{"compound": "Sc2Ti3Ge4", "space_group": "P21/c", "method": "r2SCAN", "formation enthalpy [eV per atom]": -0.86}
{"compound": "RhCaTeO6", "space_group": "P312", "system": "(0001) surface plane", "method": "r2SCAN+rVV10", "CBM depth below vacuum (semi-local functional) [eV]": 4.05, "semilocal IP [eV]": 4.25}
{"compound": "thiourea (CH4N2S)", "space_group": "Pnma", "method": "HSE06", "computed minimum direct band gap [eV]": 4.46}
{"compound": "Ba3CaIr2O9", "space_group": "P-3m1", "method": "r2SCAN", "shear elastic modulus [GPa]": 77, "Young's modulus [GPa]": 196}
{"compound": "Ni12La18O41", "space_group": "Cm", "method": "r2SCAN+U", "volume per atom [Å³ per atom]": 12.9}
{"compound": "BeCu2GeSe4", "space_group": "I-4", "method": "r2SCAN", "theoretical density [g/cm³]": 5.38, "E_compound − E_competing phases [meV/atom]": 8, "E_coh per atom [eV per atom]": 3.65}
{"compound": "CuTi2Si2", "space_group": "C2/m", "method": "r2SCAN", "elongation of the Wulff shape": 1.02, "Wulff shape flatness": 1.06, "dominant facet family's share of the equilibrium crystal shape (ECS) area [%]": 18.1, "area-averaged γ of the equilibrium crystal shape (ECS) [J m-2]": 1.93, "formation energy E_f of 5 nm NPs [eV per atom]": -0.413, "Wulff shape sphericity Ψ": 0.95}
{"compound": "SnNbHf", "space_group": "I4/mmm", "method": "r2SCAN", "theoretical density [g/cm³]": 10.34, "E_compound − E_competing phases [meV/atom]": -2, "E_coh per atom [eV per atom]": 5.70, "electronic density of states at the Fermi level N(EF) [per eV per atom]": 0.42}
{"compound": "Hf2Mo2C3", "space_group": "R-3m", "method": "r2SCAN", "formation enthalpy [eV per atom]": -0.61}
{"compound": "monoclinic AlGaO3", "space_group": "C2/m", "method": "HSE06", "computed bandgap [eV]": 5.19, "experiment": "AlGaO3 (alloy, R-3c): band gap 6.45 eV (film, XPS energy-loss onset)"}
{"compound": "V3AsN", "space_group": "Cmcm", "method": "r2SCANh", "formation enthalpy [eV per atom]": -0.95}
{"compound": "Ga2Mo", "space_group": "P6_222", "system": "(11-20) surface plane", "method": "r2SCAN", "surface energy [J m-2]": 1.43}